## GeBiSbS4 (R3m, #160)
DFT-LDA results
calculated bandgap energy: 0.15 eV

## NiBaSe2 (R-3m, #166), -1% biaxial strain parallel to (0001)
DFT (PBEsol) results
max. atomic spin moment m_s: 1.107 μB
E(ε) − E(0): 1.431 meV atom⁻¹
mean in-plane stress σ_∥ (positive = tensile): -0.940 GPa

## Sn2HfBa3O9 (P4/mmm, #123)
SevenNet-0+D3(BJ) (machine-learned potential) results
G_VRH: 90.35 GPa
Hill-averaged Young's modulus: 225.4 GPa
ν_VRH: 0.247
longitudinal sound velocity v_l (polycrystalline): 6.016 km s⁻¹
v_t (polycrystal): 3.487 km s⁻¹
θ_D^el: 472.7 K

## ordered Hf0.5Ti0.5O2 (Pmmn, #59), 5 GPa
DFT (PBE) results
electron effective mass: 0.97 m_0

## Mn3S2Se (I-4m2, #119), -1.2% biaxial strain parallel to (001)
DFT (PBE) results
remark: not the ground state
a-axis lattice constant: 4.009 Å
cell parameter along the c axis: 17.48 Å
density: 3.641 g/cm3
average nearest-neighbor distance: 2.459 Å
shortest Se–neighbor distance in the first coordination shell: 2.551 Å
longest Se bond length in the first coordination shell: 2.551 Å

## Ga2O2Se (I4/mmm, #139)
DFT (PBE) results
ΔH_f: -0.89 eV/atom

## Hf3ZrO8 (P-42m), -2% uniaxial strain along [001]
DFT-LDA results
electron effective mass: 0.77 m_0

## BiTaK2O6 (Fm-3m, #225)
MACE-MPA-0 (machine-learned potential) results
longitudinal sound velocity v_l (polycrystalline): 6.006 km s⁻¹
v_t (polycrystal): 3.631 km s⁻¹
θ_D^el: 491.8 K

## InGaAlN3 (P3m1)
r2SCAN meta-GGA results
calculated E_g (direct): 1.191 eV

## NbTaCN (Pmn2_1, #31)
SevenNet-l3i5 (machine-learned potential) results
ΔE vs. Imm2 order: -0.220 meV atom⁻¹

## ordered In0.5Ga0.5S (P3m1, #156)
r2SCAN+D3(BJ) results
ΔH_f: -0.75 eV/atom

## Pb2Cs2Cl3Br3 (Cm, #8)
DFT-LDA results
atomic volume: 36.4 Å³/atom

## GeSiN2O (Cm, #8), biaxially strained by -2.25% in the (100) plane, cell otherwise fixed
HSE06 hybrid DFT results
calculated E_g (direct): 6.064 eV

## NbHf2O6 (P-3m1, #164), ε_[1-100] = -0.75%, uniaxial
RPBE results
electronic density of states near the Fermi level (within about 0.2 eV): 0.675 states/eV per atom

## TiZrPb2O6 (R3m, #160)
AM05 results
remark: doubtful: it includes the strain energy of another functional's geometry
ΔH_f: -2.53 eV/atom

## Cs2NaBiI6 (Fm-3m), -1.5% biaxial strain in the (111) plane
r2SCAN meta-GGA results
E(ε) − E(0): 1.571 meV atom⁻¹
mean in-plane stress σ_∥ (positive = tensile): -0.349 GPa

## ordered Sn0.125Ge0.125Si0.75 (R3m, #160), +2.4% biaxial strain parallel to (0001)
DFT (PBE) results
atomic volume: 23.3 Å³/atom

## ZnGeN2 (R3m, #160)
DFT-LDA results
G_VRH: 79.79 GPa
Hill-averaged Young's modulus: 207.3 GPa
elastic modulus C11: 296.4 GPa
elastic modulus C12: 126.1 GPa
elastic modulus C13: 89.58 GPa
elastic modulus C33: 342.7 GPa

## Ni3PtSiGe3 (Pm, #6)
MACE-MPA-0 (machine-learned potential) results
ΔH_f: -0.39 eV/atom

## LuF3 (P-3m1, #164), biaxially strained by +2.4% in the (0001) plane, cell otherwise fixed
DFT (PBE) results
average nearest-neighbor distance: 2.224 Å
shortest F–neighbor distance in the first coordination shell: 2.126 Å
longest F bond length in the first coordination shell: 2.415 Å

## Ti2SrBaO6 (Amm2, #38), +1.5% biaxial strain parallel to (001)
PET-OMat-S (machine-learned potential) results
E(ε) − E(0): 5.527 meV atom⁻¹
mean in-plane stress σ_∥ (positive = tensile): 4.410 GPa

## CuSbTe2 (R3m, #160)
PET-OMAD-S (machine-learned potential) results
atomic volume: 30.8 Å³/atom

## Cu2O (Pn-3m, #224), uniaxial [110] strain of +2%, laterally clamped
MACE-MPA-0 (machine-learned potential) results
E(ε) − E(0): 2.002 meV atom⁻¹
uniaxial normal stress (compression negative): 2.389 GPa

## MoNbN2 (Pmm2, #25)
LDA (VWN)+SOC results
calculated bandgap energy: 0.00 eV

## InSbTe3, sheet, +1.5% biaxial strain in its plane
DFT (PBE) results
remark: doubtful
IP: 4.98 eV

## Cd4TiCaSb4 (P2/m, #10)
r2SCAN meta-GGA results
remark: doubtful
electronic density of states near the Fermi level (within about 0.2 eV): 0.119 states/eV per atom

## monoclinic HfO2 (P2_1/c, #14)
optB88-vdW results
atomic volume: 11.7 Å³/atom
experiment: volume = 11.53 Å³/atom (diffraction)

## AlInCu2O4 (C2/m, #12), ε_[100] = +1%, uniaxial
DFT (PBE) results
atomic volume: 12.4 Å³/atom

## GeSb2S4 (I-4m2, #119), keeping the GeSb2Se4 lattice
DFT (PBEsol) results
average nearest-neighbor distance: 2.757 Å
average distance from the S site to its first coordination shell: 2.805 Å

## ZrSiO4 (F-43m, #216)
PBE0 results
calculated E_g (direct): 7.160 eV

## Re2MoO9 (P4/mmm, #123), +1% biaxial strain parallel to (100)
DFT (PBEsol) results
atomic volume: 13.7 Å³/atom

## NiHfSi (F-43m, #216), 8 GPa
PET-OMat-S+D3(BJ) (machine-learned potential) results
remark: without LO-TO splitting
highest optical phonon frequency at Γ: 345 cm-1